When orthorhombic Ca3 S1 Se1 Te1 (Imm2) is calculated with HSE06, the calculated least direct gap is 2.91 eV and the calculated band gap with spin-orbit coupling is 2.33 eV.

We ran HSE06 on Bi4HgW3O16 (Cc) and found that its calculated least direct gap is 3.43 eV.

When GaMgAgSe$_3$ (Cm, no. 8) is calculated with HSE06, the calculated least direct gap is 1.36 eV and the calculated band gap with spin-orbit coupling is 1.29 eV.

When GeSe (Pmmn) is calculated with HSE06, the calculated least direct gap is 1.05 eV and the calculated band gap with spin-orbit coupling is 0.81 eV. When GeSe (Pnma) is measured, the smallest direct gap is 1.15 eV (single crystal, room-temperature absorption) and the band gap is 1.13 eV (single crystal, room-temperature absorption).

We ran HSE06 on LaGdO$_3$ (lanthanum gadolinium oxide) (P3m1, no. 156) and found that its calculated least direct gap is 5.68 eV.

We ran HSE06 on Al$_6$C$_3$N$_2$ (R$\bar{3}$m, no. 166) and found that its calculated least direct gap is 1.23 eV.

We ran HSE06 on La2Bi3RhTe9 (P31m) and found that its calculated least direct gap is 1.13 eV.

When SrSnSi5N8 (Pmn21) is calculated with HSE06, the calculated least direct gap is 3.41 eV and the density is 4.18 g/cm³.

When NbCu$_2$CsSe$_2$S$_2$ (P$\bar{4}$, no. 81) is calculated with HSE06, the calculated least direct gap is 2.71 eV.

We ran HSE06 on Ruddlesden-Popper Hf$_2$Sr$_3$O$_7$ (Cmc2$_1$, no. 36) and found that its calculated least direct gap is 5.84 eV.

We ran HSE06 on SrHfO3 (Pnma) and found that its calculated least direct gap is 5.86 eV, its calculated band gap with spin-orbit coupling is 5.76 eV, its density is 7.64 g/cm³ and its energy above competing phases is -46 meV/atom. In experiments on it, the density is 7.6 g/cm³ (orthorhombic perovskite). In experiments on SrHfO3 (Pnma), the band gap is 6.1 eV (film, spectroscopic ellipsometry).

When ZrTmCsSe$_4$ (P$\bar{1}$, no. 2) is calculated with HSE06 (remark: 4f levels left out), the calculated least direct gap is 1.99 eV.

When chalcopyrite cadmium germanium arsenide is calculated with HSE06, the calculated least direct gap is 0.52 eV and the calculated band gap with spin-orbit coupling is 0.46 eV. As measured, CdGeAs2 (I-42d) has a band gap of 0.53 eV (chalcopyrite, 298 K) and a band gap of 0.53 eV (0 K).

We ran PBEsol on Sc$_3$SbO$_7$ (C222$_1$, no. 20) and found that its calculated least direct gap is 3.49 eV.

We ran HSE06 on chalcopyrite CuBSe$_2$ and found that its calculated least direct gap is 2.38 eV, its calculated band gap with spin-orbit coupling is 2.34 eV, its density is 5.68 g/cm³ and its energy above competing phases is -8 meV/atom.

We ran HSE06 on beta-copper(I) aluminate and found that its calculated least direct gap is 1.94 eV, its density is 4.58 g/cm³ and its energy above competing phases is 154 meV/atom. In the lab, CuAlO2 (delafossite, R-3m) shows a density of 5.06 g/cm³.

When Gd$_2$CaO$_4$ (Fd$\bar{3}$m, no. 227) is calculated with HSE06, the calculated least direct gap is 5.49 eV.

When TcVNiO$_7$ (P$\bar{3}$, no. 147) is calculated with r²SCAN+U+rVV10, the calculated least direct gap is 2.39 eV and the calculated band gap with spin-orbit coupling is 2.39 eV.

We ran HSE06 on ordered Na$_{0.5}$Li$_{1.5}$S (P2$_1$/m, no. 11) and found that its calculated least direct gap is 4.68 eV.

We ran HSE06 on LiAlSnF8 (P-1) and found that its calculated least direct gap is 7.16 eV.

We ran HSE06 on Hf$_2$GaMg$_2$Lu$_3$O$_{12}$ (I4$_1$/acd, no. 142) and found that its calculated least direct gap is 5.89 eV.

When Si$_2$Te$_2$SeS (C2, no. 5) is calculated with HSE06, the calculated least direct gap is 2.35 eV and the calculated band gap with spin-orbit coupling is 1.91 eV.

When Cu$_2$CaO$_4$ (I4$_1$/a, no. 88) is calculated with HSE06, the calculated least direct gap is 2.33 eV, the density is 5.01 g/cm³ and the energy above competing phases is 29 meV/atom.

We ran HSE06 on Cd3ZnO4 (Pmn21) and found that its calculated least direct gap is 1.30 eV and its calculated band gap with spin-orbit coupling is 1.29 eV. Experiment gives Cd3ZnO4 (alloy, Fm-3m) an optical gap of 2.8 eV.

When Ti$_2$Al$_3$Y$_3$O$_{12}$ (Ia$\bar{3}$d, no. 230) is calculated with HSE06, the calculated least direct gap is 2.63 eV and the calculated band gap with spin-orbit coupling is 2.63 eV.

When B$_3$AsO$_6$ (P2$_1$3, no. 198) is calculated with HSE06, the calculated least direct gap is 6.89 eV.

We ran HSE06 on HfThO$_4$ (C2/c, no. 15) and found that its calculated least direct gap is 6.51 eV.

We ran HSE06 on K2CdSnO4 (I-4) and found that its calculated least direct gap is 3.15 eV and its calculated band gap with spin-orbit coupling is 3.15 eV.

We ran HSE06 on 2H-WTe2 (P63/mmc) and found that its calculated least direct gap is 1.33 eV and its calculated band gap with spin-orbit coupling is 0.99 eV. As measured, WTe2 (1T', 6-layer polytype) has a band gap of 0.06 eV (quantum spin Hall monolayer on bilayer graphene/6H-SiC, scanning tunneling spectroscopy).

When monoclinic LiBaSrMg<sub>2</sub>AlN<sub>4</sub> (P2<sub>1</sub>/m, monoclinic) is calculated with HSE06, the calculated least direct gap is 2.74 eV.

When In$_2$Sc$_3$Cu$_5$O$_{10}$ (C2/m, no. 12) is calculated with HSE06, the calculated least direct gap is 3.05 eV and the calculated band gap with spin-orbit coupling is 2.98 eV.

We ran HSE06 on GaAsO4 (Cmcm) and found that its calculated least direct gap is 4.17 eV, its density is 5.12 g/cm³ and its energy above competing phases is 56 meV/atom. Experimentally, GaAsO4 (hexagonal, P3121) has a density of 4.2 g/cm³ (calculated from X-ray cell).